crystal & space group & case & theory & result & expt. \\
\hline
Ta3AlC2 & P63/mmc & +3% uniaxial strain along [0001] & DFT (LDA) & average volume per atom 13.1 Å^3/atom & unstrained Ta3AlC2 (P63/mmc): volume 13.18 Å³/atom (293 K, diffraction) \\
Sr2CrGeO6 & Fm-3m & - & DFT-PBEsol & magnetic moment 0.20 Bohr magnetons per atom & - \\
magnesium dichloride (MgCl2) & Fm-3m & - & PBE+D3(BJ) & theoretical Eg^dir 3.791 eV & MgCl2 (R-3m): band gap 7.5 eV (estimated from Cl K X-ray emission and absorption spectra) \\
ordered In0.25Ga0.75S & P3m1 & +3% uniaxial deformation along [1-100] & MACE-MPA-0+D3(BJ) (machine-learned potential) & average volume per atom 23.5 Å^3/atom & - \\